r2SCAN+D3(BJ) predicts that Bi4 O12 Sn3 [I4/mmm] (remark: doubtful: two programs disagree under rev-vdW-DF2) has an effective mass of electrons of 0.39 m_0.

HSE06 hybrid DFT gives AuCu2GaS4 [I-42m] a calculated VBM–CBM gap of 0.00 eV.

revTPSS gives Ga1 N4 Sc3 [Imm2] an average volume per atom of 13.0 A^3/atom.

rev-vdW-DF2 predicts that As1 Se3 Tl3 [R3m] ([1-100] axis strained uniaxially by +1.5%) has an average volume per atom of 30.0 A^3/atom. Measurements on unstrained As1 Se3 Tl3 (R3m) find a volume of 28.50 Å³/atom (diffraction).

MS-B86bl predicts that orthorhombic tridymite (SiO2) [C2221] (+2% uniaxial strain along [100]) has an average volume per atom of 16.5 A^3/atom. Measurements on unstrained SiO2 (C2221) find a volume of 15.08 Å³/atom (diffraction).

DFT (PBEsol) gives Al4 Cu1 Ir3 La2 [P-4m2] a bulk modulus of 127 GPa.

r2SCAN meta-GGA predicts that F6 Mg1 V1 [R-3] has a total magnetic moment per atom of 0.12 μB per atom.

DFT (PBEsol) predicts that Fe2 W1 Zn1 [P4/mmm] has an E_f of 0.13 eV per atom.

DFT-LDA gives VCdBr4 [C2/m] (spins parallel) a maximum atom-resolved spin moment of 2.551 μ_B.

HSE06 hybrid DFT predicts that C1 Mo2 Sn1 [R3m] has a DOS within ~0.2 eV of E_F of 0.544 states/eV per atom and a Fermi velocity averaged over the Fermi surface of 4.876 10⁵ m/s.

HSEsol predicts that Tl2ZnF4 [I4/mmm] (-2% biaxial strain in the (001) plane) has a calculated minimum direct energy gap of 4.666 eV and a median optical transition energy E_med of 8.634 eV.

GLLB-SC gives Cl10 H6 Pb4 Si4 [P-1] (remark: doubtful) a hole effective mass (harmonic mean over directions) of 9.292 m_0.